DFT results

PdPtAgAl (space group I4/mmm)
functional: r2SCAN+SOC
volume per atom: 15.1 Å3/atom

HfAu2Mg (space group P4/mmm)
functional: r2SCAN+SOC
volume per atom: 18.3 Å3/atom

CaLa2Ga (space group P4mm)
functional: DFT-r2SCAN
volume per atom: 32.6 Å3/atom

HgSnS2 (space group P4/mmm)
functional: r2SCAN+rVV10
volume per atom: 22.1 Å3/atom

TlInS (space group Cmcm)
functional: DFT-r2SCAN
volume per atom: 28.5 Å3/atom

MgGaAlSeS2Te (space group P1), -0.8% biaxial strain in the (001) plane
functional: DFT-r2SCAN
volume per atom: 25.4 Å3/atom

Ti2GaO (space group R3m)
functional: MACE-MPA-0 (machine-learned potential)
volume per atom: 12.8 Å3/atom

NiBiIn4 (space group P4/mmm)
functional: DFT-PBEsol
volume per atom: 24.8 Å3/atom

YSe2 (space group P4/nmm)
functional: DFT-HSE06
volume per atom: 22.6 Å3/atom

CsKPdCl4 (space group Pmmm), +1.5% biaxial strain in the (001) plane
functional: DFT-r2SCAN
volume per atom: 34.1 Å3/atom

Zn2TiO4 (space group Fd-3m)
functional: DFT-PBEsol
volume per atom: 10.7 Å3/atom
observed: Zn2TiO4 (P4322): volume = 10.81 Å³/atom (diffraction)

LaIr2Ga2 (space group I4/mmm)
functional: MACE-MPA-0 (machine-learned potential)
volume per atom: 19.2 Å3/atom

delta′-NbN (space group P63/mmc)
functional: SCAN
volume per atom: 10.9 Å3/atom
observed: volume = 10.55 Å³/atom (diffraction)

Hf3RhCu2 (space group P4/mmm)
functional: SevenNet-l3i5 (machine-learned potential)
volume per atom: 17.1 Å3/atom

BiIn3Se6 (space group Pm)
functional: rVV10
volume per atom: 27.9 Å3/atom

GaAl2As2Bi (space group I-4m2)
functional: DFT (LDA)
volume per atom: 25.0 Å3/atom

BaRuNiO6 (space group P312)
functional: MACE-MPA-0 (machine-learned potential)
volume per atom: 15.1 Å3/atom

ordered Ga0.5Al0.5Sb (space group P21/m)
functional: r2SCAN-L
volume per atom: 29.5 Å3/atom

Au3Cu (space group Cmmm)
functional: DFT-PBEsol
volume per atom: 15.8 Å3/atom
observed: Au3Cu (Pm-3m): volume = 17.07 Å³/atom (diffraction)

Zr3NiAuCuAl3 (space group P-6)
functional: DFT-r2SCAN
volume per atom: 17.0 Å3/atom

rock-salt CaO, +2% biaxial strain in the (110) plane
functional: rigid-ion Morse (force field)
volume per atom: 13.9 Å3/atom
observed: unstrained CaO (Fm-3m): volume = 13.97 Å³/atom (293 K, diffraction)

β″-MgAl3
functional: DFT-PBEsol
volume per atom: 17.4 Å3/atom

Zr2N2Se (space group P63/mmc), +0.5% biaxial strain in the (0001) plane
functional: AM05
volume per atom: 15.0 Å3/atom

Ta3NbAs4S4 (space group Pm)
functional: DFT-r2SCAN
volume per atom: 17.9 Å3/atom

Ti3Al (space group P63/mmc)
functional: EAM (force field)
volume per atom: 17.8 Å3/atom
observed: volume = 16.72 Å³/atom (300 K, diffraction)

CoCN2 (space group P63/mmc), -3% biaxial strain in the (0001) plane
functional: DFT (LDA)
volume per atom: 8.0 Å3/atom

Na2LiAg2AuC6 (space group C2)
functional: PET-OMat-S+D3(BJ) (machine-learned potential)
volume per atom: 19.1 Å3/atom

ordered In0.2Al0.8P0.8Sb0.2 (space group R3m)
functional: DFT-PBEsol
volume per atom: 23.0 Å3/atom

Cu2GeS3 (space group Imm2), +1.2% uniaxial strain along [001]
functional: SOGGA
volume per atom: 17.8 Å3/atom

BaSrAuAs (space group F-43m)
functional: DFT-r2SCAN
volume per atom: 29.8 Å3/atom

GeSnO3 (space group R-3)
functional: DFT-PBEsol
volume per atom: 15.6 Å3/atom

La3H3I2ClBr3 (space group Cm)
functional: PET-OMat-S+D3(BJ) (machine-learned potential)
volume per atom: 26.3 Å3/atom